Calculated properties

InGaSSe, Mg substituting for Ga in a sheet, 1 in 9 by HSE03 → calculated largest gap near EF 1.068 eV, calculated highest occupied to lowest unoccupied eigenvalue gap 1.068 eV, total spin moment ms of the cell 1 Bohr magnetons, maximum spin magnetic moment on a single atom 0.171 Bohr magnetons
monoclinic K2NaInP2 (C2/c), neutral native P interstitial (P_i), periodic cell with 24 atoms by HSE06 hybrid DFT (remark: doubtful: the moment doesn't fit the electron count, so bands are partly filled on this k-mesh) → calculated largest gap near EF 0.377 eV, calculated highest occupied to lowest unoccupied eigenvalue gap 0.000 eV, total spin moment ms of the cell 0.500 Bohr magnetons, maximum spin magnetic moment on a single atom 0.092 Bohr magnetons
Zn2SnSiP4 (I-4), Ge substituting for P, 1 in 16 by DFT-LDA → calculated largest gap near EF 0.723 eV, calculated highest occupied to lowest unoccupied eigenvalue gap 0.000 eV
monoclinic ordered Mg0.5Zn0.5SnO2 (Pm), neutral Zn-site vacancy (V_Zn), periodic cell with 32 atoms by HSE06+D3(BJ) → calculated largest gap near EF 1.282 eV, calculated highest occupied to lowest unoccupied eigenvalue gap 0.628 eV
PbMn2Br6, Te on the Br site (Te_Br) (next to 3 Mn) in a sheet, 1 of 18 replaced by HSE03 → calculated largest gap near EF 2.397 eV, total spin moment ms of the cell 29 Bohr magnetons, maximum spin magnetic moment on a single atom 4.569 Bohr magnetons
ilmenite-type ZnSnO3 (R-3), P on the Zn site (P_Zn), 25% P-doped by HSE06 hybrid DFT (remark: doubtful: it relaxed to a cell whose proportions differ from the given one's by over 8%) → calculated largest gap near EF 0.844 eV, calculated highest occupied to lowest unoccupied eigenvalue gap 0.844 eV, total spin moment ms of the cell 1 Bohr magnetons, maximum spin magnetic moment on a single atom 0.178 Bohr magnetons; vs expt.: undoped ZnSnO3 (R-3): optical gap 3.7 eV (at an unstated temperature, by optical absorption)
monoclinic ordered CdS0.375Se0.375Te0.25 (Pm), neutral antisite Se on the S sublattice (Se_S) (site 1 of 2), periodic cell with 32 atoms by DD-PBE0 → calculated largest gap near EF 1.327 eV, calculated highest occupied to lowest unoccupied eigenvalue gap 1.327 eV
1T-HfS2, Au on the Hf site (Au_Hf), 1 of 9 replaced by r2SCAN meta-GGA → calculated largest gap near EF 0.396 eV, calculated highest occupied to lowest unoccupied eigenvalue gap 0.396 eV; vs expt.: undoped HfS2 (1T, CdI2-type, P-3m1): band gap 1.99 eV (300 K, optical absorption)
orthorhombic SrLaAgSTe2 (Cmcm), Bi on the Te site (Bi_Te), 1 of 12 replaced by r2SCAN meta-GGA (remark: doubtful) → calculated largest gap near EF 0.586 eV
cubic PoO2 (Fm-3m), Sb on the Po site (Sb_Po), 1 of 16 replaced by HLE16 (remark: doubtful) → calculated largest gap near EF 1.383 eV
ferroelectric LiTaO3 (R3c) by HSE06 hybrid DFT → calculated largest gap near EF 5.410 eV, calculated highest occupied to lowest unoccupied eigenvalue gap 5.410 eV; vs expt.: band gap 4.7 eV
rhombohedral YOCl, S on the Cl site (S_Cl), 1 of 8 replaced by HSE06+D3(BJ) → calculated largest gap near EF 3.280 eV, calculated highest occupied to lowest unoccupied eigenvalue gap 1.555 eV, total spin moment ms of the cell 1 Bohr magnetons
cubic AlVO4 (F-43m), Se on the O site (Se_O), 1 of 16 replaced by GW (G₀W₀@r2SCAN) → calculated largest gap near EF 5.131 eV, calculated highest occupied to lowest unoccupied eigenvalue gap 5.131 eV
Ac2ZnMnO6 (C2/m), neutral O vacancy (site 1 of 2), 30-atom cell by r2SCAN+rVV10 → calculated largest gap near EF 0.744 eV, calculated highest occupied to lowest unoccupied eigenvalue gap 0.073 eV
Ta2SnO6 (C2/c), Ge substituting for Sn, 1 in 4 by r2SCAN-L → calculated largest gap near EF 2.470 eV, calculated highest occupied to lowest unoccupied eigenvalue gap 2.470 eV
βII-Li2MnSiO4, Cu on the Mn site (Cu_Mn), 1 of 4 replaced by RS-DDH (remark: doubtful) → calculated largest gap near EF 3.353 eV